| Crystal | Symmetry | Method | Remark | Result | experiment |
|---|---|---|---|---|---|
| Sb2O5 | Pbam | r2SCAN | - | mean Bader charge (Sb) 3.20 e; mean Bader charge (O) -1.28 e | - |
| LaRhSn3 | P2/m | r2SCAN | - | absorption of a small sphere in water (400 to 700 nm) 14 μm²/μm³; absorption of a small sphere in water (700 to 1350 nm) 6.8 μm²/μm³ | - |
| Mo4Mn3 | P6/mmm | r2SCAN | - | states at the Fermi level per eV per atom of its element (Mo 4d) 0.54; states at the Fermi level per eV per atom of its element (Mn 3d) 0.50 | - |
| Rh2CoGa | P4/mmm | r2SCAN | - | states at the Fermi level per eV per atom of its element (Rh 4d) 0.60; states at the Fermi level per eV per atom of its element (Co 3d) 0.73; states at the Fermi level per eV per atom of its element (Ga 4s) 0.024; states at the Fermi level per eV per atom of its element (Ga 4p) 0.086 | - |
| Ti2TaO6 | C2/m | r²SCAN+U shifted to the HSE06 gap | - | refractive index at 589 nm (along b) 1.72; refractive index at 589 nm (at 12° from c) 2.48; refractive index at 589 nm (at 11° from a) 2.57 | - |
| V6PtIn | Pm-3 | r2SCAN | - | quadrupole coupling size (In) 11.1 MHz; highest NQR line (In) 1.84 MHz | - |
| CsRb2Tl3Br6 | C2/m | r²SCAN+rVV10 | - | electron mass (at 19° from [101]) 0.40 m_e; electron mass (along b) 0.41 m_e; electron mass (at 22° from [10−1]) 0.70 m_e | - |
| Gd(C2O4)Cl·3H2O | P21/c | r²SCAN+rVV10 | - | electron mass within layers 5.3 m_e; electron density of states mass 7.8 m_e; effective density of conduction states at 300 K 5.5e+20 per cm³; distance to the next conduction band of its spin 0.00 eV; distance to the conduction bottom of the other spin 0.03 eV; hole mass 11 m_e | - |
| RbBiGeS4 | P21/c | r²SCAN+rVV10 | - | elastic constant (C11) 60.7 GPa; elastic constant (C12) 7.8 GPa; elastic constant (C13) 11.3 GPa; elastic constant (C22) 51.7 GPa; elastic constant (C23) 6.6 GPa; elastic constant (C33) 40.7 GPa | - |
| Sc4As3Te | P63/mmc | r2SCAN | - | colour CIELAB (L*) 68; colour CIELAB (a*) -2; colour CIELAB (b*) -4; colour CIELAB (C*) 5 | - |
| LaCe2I6 | P-1 | r²SCAN+rVV10 | - | sizes of spin moments (with spin-orbit coupling, La) 0.36 μB; sizes of spin moments (with spin-orbit coupling, Ce) 1.41 μB; net spin moment (with spin-orbit coupling) 2.98 μB per formula unit | - |
| Cs3K2CeF9 | P-3m1 | r2SCAN | - | formation energy -3.31 eV per atom | - |
| Tl3DyY2Se6 | C2/m | r²SCAN+rVV10 shifted to the HSE06 gap | 4f levels left out | calculated onset above band gap 1.17 eV; onset of direct absorption at 10 per μm 3.44 eV; direct absorption at 589 nm 0.00 per μm; efficiency of an ideal solar cell 0.5 μm thick by direct absorption 3.4 % | - |
| C3H6Br2Cu2N6 | P21/m | r²SCAN+rVV10 | - | field gradient Vzz (Cu) -6.29 ×10²¹ V/m²; field gradient's asymmetry (Cu) 0.49; quadrupole coupling size (Cu) 33.4 MHz; highest NQR line (Cu) 17.4 MHz; field gradient Vzz (Br) 13.1 ×10²¹ V/m²; field gradient's asymmetry (Br) 0.77 | - |
| LaPdGa11 | C2/m | r2SCAN | - | interband ε2 (3 eV) 15; interband ε2 (5 eV) 4.6 | - |
| YCoPdGe2 | I-4m2 | r2SCAN | - | quadrupole coupling size (Ge) 27.7 MHz; highest NQR line (Ge) 4.61 MHz | - |
| Hf2V3Si4 | P21/c | r2SCAN | - | elastic constant (C11) 329 GPa; elastic constant (C12) 126 GPa; elastic constant (C13) 88.5 GPa; elastic constant (C22) 333 GPa; elastic constant (C23) 85.2 GPa; elastic constant (C33) 385 GPa | - |
| LaCu2Ga3 | P6/mmm | r2SCAN | - | unscreened plasma energy of free electrons 5.18 eV; least unscreened plasma energy over polarisations 5.00 eV; lowest plasmon 13.79 eV; plasmonic quality −ε1/ε2 at 633 nm 0.40; sunlight absorbed by an opaque piece 38 %; daylight through a 10 nm film 22 % | - |
| Ba4SI4 | C2/m | r²SCAN+rVV10 | - | wavelength (dip in reflectance) 570 nm; reflectance (dip in reflectance) 4 % | - |
| BaPd3Sb | Imma | r2SCAN | - | calculated band gap 0.00 eV | - |
| AgCo2F6 | P-1 | r²SCAN+U | - | electron mass (at 10° from [11−1]) 2.0 m_e; electron mass (at 18° from [101]) 8.2 m_e; electron mass (at 15° from [1−1−1]) 15 m_e | - |
| tetragonal NaBH4 | P42/nmc | HSE06 | - | calculated least direct gap 7.67 eV; calculated band gap with spin-orbit coupling 7.62 eV | - |
| Cu2InGaS4 | I-4 | r2SCAN | - | electrons per atom (filled shells, Cu 3d) 9.8; band centre from the valence band top (filled shells, Cu 3d) -1.72 eV; electrons per atom (filled shells, In 5s) 1.0; band centre from the valence band top (filled shells, In 5s) -7.24 eV; electrons per atom (filled shells, In 5p) 1.5; electrons per atom (filled shells, Ga 4s) 1.0 | - |
| Ta8Nb21 | I4/m | r2SCAN | - | mean Bader charge (Ta) -0.11 e; mean Bader charge (Nb) 0.04 e | - |
| InPO4 | Pnma | r2SCAN | - | shear modulus 55.4 GPa; Young's modulus 141 GPa; Poisson ratio 0.27; density 4.67 g/cm³; hydrostatic bulk modulus 100 GPa; universal anisotropy index 0.22 | InPO4 (Cmcm): bulk modulus 97 GPa (powder, synchrotron XRD in a diamond anvil cell); InPO4 (orthorhombic, Cmcm): density 4.828 g/cm³ |
| nickeline (NiAs) | P63/mmc | r2SCAN | - | interband ε2 (3 eV) 7.0; interband ε2 (5 eV) 9.2 | - |
| Zr2SnP | R3m | r2SCAN | - | mean interband ε2 from 800 to 2500 nm 25 | - |
| Mg4Rh | Pbam | r2SCAN | - | unscreened plasma energy of free electrons 5.69 eV; least unscreened plasma energy over polarisations 5.27 eV; lowest plasmon 11.25 eV; plasmonic quality −ε1/ε2 at 633 nm 0.53; sunlight absorbed by an opaque piece 29 %; daylight through a 10 nm film 30 % | - |
| YMg2Al9 | R-3m | r2SCAN | - | reflectance (450 nm) 77 %; reflectance (550 nm) 77 %; reflectance (633 nm) 74 %; reflectance (650 nm) 75 % | - |
| BaRhIn | P213 | r2SCAN | - | calculated band gap 0.00 eV | - |
| RbIn5S8 | C2/m | r²SCAN shifted to the HSE06 gap | - | calculated onset above band gap 0.37 eV; onset of direct absorption at 10 per μm 3.02 eV; direct absorption at 589 nm 0.00 per μm; efficiency of an ideal solar cell 0.5 μm thick by direct absorption 7.6 % | - |
| La5As4Te | C2/m | r²SCAN+rVV10 | - | volume 30.2 Å³ per atom | - |